Computed values

We ran BLYP on Ge2 Sr1 Zn2 [#139] and found that its mean atomic volume is 22.8 Å³ per atom.
We ran PBEsol on ScAlN2 [P4/mmm] (+1.6% biaxial strain in the (110) plane) and found that its a is 3.047 Å, its lattice parameter c is 4.384 Å, its mass per unit volume is 4.079 g cm⁻³, its mean NN distance is 2.127 Å, its shortest Sc–X distance (X in the first shell) is 2.127 Å and its maximum first-shell bond length around scandium is 2.192 Å.
When a sheet of WSeTe is calculated with LDA, the ionization potential is 5.10 eV.
When TaNO [C2/m] (-1% uniaxial strain along [010]) is calculated with PBEsol, the a is 13.12 Å, the unit cell dimension b is 3.827 Å, the lattice parameter c is 6.711 Å, the mass per unit volume is 8.731 g cm⁻³, the mean NN distance is 1.944 Å and the shortest Ta–X distance (X in the first shell) is 1.910 Å. When TaNO (C2/m) is measured, a = 12.931, b = 3.874, c = 6.698 Å (powder X-ray diffraction, on the paper's own axes).